Simulation summary

Task: estimate the DFT-PBE result for GeSiO$_3$ (space group Amm2).
Answer: average volume per atom 12.2 Å³/atom

Q: What does DFT-PBE give for TaGe (space group F$\bar{4}$3m) (remark: without LO-TO splitting)?
A: The highest-frequency Γ mode without LO–TO splitting is 234 cm⁻¹.

Task: estimate the PBE+D3(BJ) result for lanthanum silver oxysulfide (LaAgOS) (space group P3m1).
Answer: computed E$_g$^dir 0.192 eV

Q: What does DFT-PBE give for SrHg$_2$Si$_2$ (space group Imm2) (+1.2% biaxial strain in the (001) plane)?
A: The a-axis lattice constant is 4.110 Å, the cell length b is 5.294 Å, the c-axis lattice parameter is 11.17 Å, the theoretical density is 7.445 g/cm³, the average nearest-neighbor distance ⟨d$_{NN}$⟩ is 2.719 Å and the min. Si–1NN distance is 2.460 Å.

Task: estimate the DFT-PBEsol result for ilmenite zinc metastannate.
Answer: enthalpy of formation -1.61 eV/atom

Q: What does DFT-PBE give for ordered Sr$_{0.5}$Ca$_{0.5}$RuO$_3$ (space group I$\bar{4}$2m) (+2.4% biaxial strain in the (001) plane, other dimensions held)?
A: The DOS near E$_F$ (about ±0.2 eV) is 0.503 states/eV per atom, the spin polarization around the Fermi energy is -48.45 %, the largest local magnetic moment (spin contribution) is 1.055 Bohr magnetons, the total energy per atom referenced to zero strain is 14.93 meV per atom and the direction-averaged in-plane stress σ$_{ip}$ (positive for tension) is 7.832 GPa.

Q: What does MACE-MPA-0 (machine-learned potential) give for ZrTa$_3$Si$_4$ (space group Pmm2) (remark: doubtful: it relaxed to a cell whose proportions differ from the given one's by over 8%; without LO-TO splitting)?
A: The highest-frequency Γ mode without LO–TO splitting is 353 cm⁻¹.

Task: estimate the DFT-PBE result for PbSi4C5 (space group P3m1).
Answer: theoretical density 5.277 g/cm³, average nearest-neighbor distance ⟨d$_{NN}$⟩ 1.915 Å, a-axis lattice constant 3.215 Å, c-axis lattice parameter 13.35 Å and average Pb-site bond length (4 nearest neighbors) 2.188 Å

Task: estimate the DFT (r2SCAN) result for ordered Mg$_{0.75}$Zn$_{0.25}$S (space group Pm$\bar{3}$m).
Answer: frequency of the lowest Γ-point optical mode (negative values denote imaginary frequencies) -120.4 cm⁻¹

Q: What does PET-MAD-S 1.6 (machine-learned potential) give for ordered ZrSi$_{1.5}$Ge$_{0.5}$C$_2$ (space group R3m) (remark: doubtful: it includes the strain energy of another functional's geometry)?
A: The enthalpy of formation is -0.08 eV/atom.

Task: estimate the DFT (r2SCAN) result for ordered Sc$_{0.8}$Al$_{0.2}$N (space group Immm) (+4.5% biaxial strain in the (001) plane).
Answer: maximum first-shell bond length around aluminum 2.330 Å and relative change in the (001) interplanar spacing -1.596 %

Q: What does PBEsol+U give for Sr2HfGeO6 (space group Fm-3m)?
A: The electron effective mass is 0.37 m₀.

Task: estimate the DFT-PBE result for BaCa$_2$PbO (space group P4/mmm) (-0.5% biaxial strain in the (100) plane).
Answer: average volume per atom 27.2 Å³/atom

Q: What does DFT-PBEsol give for WC-type niobium nitride (+2% biaxial strain in the (0001) plane)?
A: The relative change in the (0001) interplanar spacing is -0.684 %.

Q: What does DFT-PBE give for Ir2P (space group Fm-3m)?
A: The average volume per atom is 14.5 Å³/atom.
When it is measured, the volume is 14.19 Å³/atom (diffraction).

Task: estimate the DFT-PBE result for Sc$_2$GaAl$_3$N$_6$ (space group Cm).
Answer: theoretical density 4.576 g/cm³ and average nearest-neighbor distance ⟨d$_{NN}$⟩ 2.066 Å

Task: estimate the PET-OMAD-S (machine-learned potential) result for Ge3Si3N8 (space group Cc) (+2% biaxial strain in the (100) plane, other dimensions held).
Answer: total energy per atom referenced to zero strain 12.67 meV per atom and direction-averaged in-plane stress σ$_{ip}$ (positive for tension) 8.566 GPa

Task: estimate the PET-OMAD-S (machine-learned potential) result for InGa2Al2Sb5 (space group Cm) (+0.8% biaxial strain in the (010) plane).
Answer: total energy per atom referenced to zero strain 1.117 meV per atom and direction-averaged in-plane stress σ$_{ip}$ (positive for tension) 0.760 GPa

Q: What does DFT-PBEsol give for stannite Cu2CdSnSe4 (space group I-42m) (-0.8% biaxial strain in the (001) plane) (remark: without LO-TO splitting)?
A: The highest-frequency Γ mode without LO–TO splitting is 226 cm⁻¹.

Q: What does DFT (r2SCAN) give for IrNiSi4 (space group P4/mmm)?
A: The average volume per atom is 14.1 Å³/atom.

Task: estimate the PET-OMat-S+D3(BJ) (machine-learned potential) result for InGaAs2 (space group P3m1).
Answer: bulk modulus 61 GPa

Q: What does DFT-PBEsol give for La$_3$ScO$_6$ (space group R3) (+0.8% biaxial strain in the (0001) plane)?
A: The a-axis lattice constant is 5.994 Å, the c-axis lattice parameter is 16.70 Å, the theoretical density is 5.346 g/cm³, the average nearest-neighbor distance ⟨d$_{NN}$⟩ is 2.227 Å, the min. La–1NN distance is 2.327 Å and the maximum first-shell bond length around lanthanum is 2.566 Å.

Q: What does PET-OMat-S (machine-learned potential) give for indium nitride (InN) (at 3 GPa)?
A: The single-crystal elastic constant C44 is 53.08 GPa.
When InN (P63mc) is measured, the C44 is 55 GPa (film, grazing-incidence inelastic x-ray scattering).

Task: estimate the MACE-MPA-0 (machine-learned potential) result for ordered CoNiSi$_{0.5}$Ge$_{1.5}$ (space group Pm).
Answer: G$_{Hill}$ 64.55 GPa and Young's modulus (Voigt–Reuss–Hill average) 169.3 GPa

Q: What does DFT (LDA) give for a 2D sheet of H$_2$FeO$_2$ (-0.5% biaxial strain in its plane) (remark: without LO-TO splitting)?
A: The highest-frequency Γ mode without LO–TO splitting is 3571 cm⁻¹.

Task: estimate the BLYP result for Mn$_2$NiGaN (space group P4/mmm) (remark: doubtful).
Answer: enthalpy of formation -0.26 eV/atom

Q: What does DFT-PBE give for monoclinic lithium metatitanate (-1% biaxial strain in the (100) plane)?
A: The total energy per atom referenced to zero strain is 1.404 meV per atom and the direction-averaged in-plane stress σ$_{ip}$ (positive for tension) is -2.153 GPa.

Q: What does DFT-PBE give for CuVS$_2$ (space group P$\bar{3}$m1) (remark: not the ground state)?
A: The DOS near E$_F$ (about ±0.2 eV) is 0.966 states/eV per atom, the Fermi velocity averaged over the Fermi surface is 1.243 10⁵ m/s, the spin polarization around the Fermi energy is 93.83 % and the largest local magnetic moment (spin contribution) is 1.751 Bohr magnetons.

Q: What does DFT-PBEsol give for SnSi$_2$CGe$_2$ (space group Imm2)?
A: The average volume per atom is 19.0 Å³/atom.

Q: What does PBE+D3(BJ) give for In2SeS (space group Pm) (Pm order with 61% unlike pairs)?
A: The enthalpy of formation is -0.53 eV/atom.

Q: What does PET-OMat-S (machine-learned potential) give for CsP$_2$BiSe$_6$ (space group P2$_1$)?
A: The average volume per atom is 32.2 Å³/atom.

Task: estimate the PBE+D3(BJ) result for β-GaS (space group P63/mmc).
Answer: average volume per atom 21.5 Å³/atom
In experiments on GaS (P63/mmc), the volume is 21.57 Å³/atom (diffraction).